{"compound": "zinc indium aluminum oxide Zn2InAl3O8", "space_group": "#8", "method": "PBEsol+D3(BJ)", "remark": "doubtful: it includes the strain energy of another functional's geometry", "ΔHf [eV/atom]": -2.38}
{"compound": "Cs2SnCl3I3", "space_group": "#160", "method": "PW91", "electron effective mass m* [m_0]": 0.37}
{"compound": "ordered Ta0.8Nb0.2N", "space_group": "#38", "system": "(001) in-plane biaxial strain of -3%", "method": "PBEsol", "mean atomic volume [Å^3/atom]": 10.2}
{"compound": "La2ScIn9", "space_group": "P-3m1", "system": "+1% biaxial strain in the (0001) plane", "method": "SevenNet-l3i5 (machine-learned potential)", "mean atomic volume [Å^3/atom]": 26.4}
{"compound": "lead hafnium zirconium oxide Pb2HfZrO6", "space_group": "#123", "method": "PBEsol", "lowest optical-branch frequency at the BZ center (negative for an imaginary mode) [1/cm]": -127.3}
{"compound": "potassium tantalum niobium oxide K2TaNbO6", "space_group": "#225", "system": "biaxially strained by -2.4% in the (001) plane, cell otherwise fixed", "method": "PET-OMat-S (machine-learned potential)", "elastic strain energy [meV per atom]": 23.67, "mean in-plane stress (negative in compression) [GPa]": -12.82}
{"compound": "GaTe", "system": "sheet, +2% biaxial strain in its plane", "method": "HSE06@PBE", "conduction band minimum below the vacuum level [eV]": 3.64}
{"compound": "MgBNi3", "space_group": "#221", "system": "with the lattice vectors of MgCNi3", "method": "vdW-DF2", "magnetic moment [Bohr magnetons per atom]": 0.00}
{"compound": "calcium aluminum hafnium oxide CaAl2HfO6", "space_group": "#44", "system": "at 12 GPa", "method": "PET-OMat-S (machine-learned potential)", "mean atomic volume [Å^3/atom]": 9.6}
{"compound": "alpha-SnSe", "space_group": "Pnma", "method": "HSE06", "calculated minimum direct band gap [eV]": 1.148, "experiment": "smallest direct gap 1.2 eV (orthorhombic, 300 K)"}
{"compound": "Ba-Al-Pb compound BaAlPb", "space_group": "#187", "method": "r²SCAN", "lowest optical-branch frequency at the BZ center (negative for an imaginary mode) [1/cm]": -62.19}
{"compound": "AlB3N4", "space_group": "#25", "method": "PBEsol+D3(BJ)", "calculated bandgap energy [eV]": 2.39}
{"compound": "ordered Cd0.5Hg0.5S", "space_group": "#115", "system": "applied [110]–[001] shear of +6.75%", "method": "PBE+D3(BJ)", "lowest optical-branch frequency at the BZ center (negative for an imaginary mode) [1/cm]": 30.60}
{"compound": "L12 FePd3", "method": "PBEsol", "mean atomic volume [Å^3/atom]": 14.0}
{"compound": "hafnium zirconium molybdenum carbide Hf2ZrMoC4", "space_group": "#12", "method": "SevenNet-0 (machine-learned potential)", "mean atomic volume [Å^3/atom]": 12.1}
{"compound": "tantalum tungsten selenide TaWSe4", "system": "freestanding sheet, in-plane strain: +0.75%, biaxial", "method": "LDA", "density of states within about 0.2 eV of the Fermi energy [states/eV per atom]": 0.546}
{"compound": "Mo4S3Se4Te", "space_group": "#8", "system": "-0.8% uniaxial deformation along [010]", "method": "PET-MAD-S 1.6+D3(BJ) (machine-learned potential)", "mean atomic volume [Å^3/atom]": 20.1}
{"compound": "FeB3N4", "space_group": "P-6m2", "method": "PBE+D3(BJ)", "mean atomic volume [Å^3/atom]": 10.2}
{"compound": "aluminum selenide AlSe", "system": "freestanding sheet, +0.75% uniaxial strain along the shortest lattice vector", "method": "PBEsol+D3(BJ)", "ionization potential (IP) [eV]": 5.11}
{"compound": "Li-Nd-In compound Li2NdIn", "space_group": "#225", "method": "PBE", "remark": "not the ground state; doubtful: the average over energy may be far from the value at the Fermi level itself, and can even change the other way", "density of states within about 0.2 eV of the Fermi energy [states/eV per atom]": 4.637, "Fermi velocity averaged over the Fermi surface [10⁵ m/s]": 0.361, "spin polarisation of the electronic states near the Fermi level [%]": 89.36}
{"compound": "TaNb2WO8", "space_group": "P-1", "system": "-1% uniaxial strain along [010]", "method": "r²SCAN", "mean atomic volume [Å^3/atom]": 11.5}
{"compound": "face-centered cubic Rh", "method": "WC", "mean atomic volume [Å^3/atom]": 13.6, "experiment": "volume 13.75 Å³/atom (diffraction)"}
{"compound": "SiO2", "space_group": "Fd-3m", "method": "GW (G0W0 from PBE)", "calculated minimum direct band gap [eV]": 8.487, "experiment": "SiO2 (P42/mnm): optical gap 8.75 eV (single crystal, 290 K, optical absorption threshold)"}
{"compound": "rutile TiO2", "space_group": "P42/mnm", "system": "+0.75% biaxial strain in the (001) plane", "method": "Buckingham (force field)", "elastic strain energy [meV per atom]": 1.585, "mean in-plane stress (negative in compression) [GPa]": 3.310}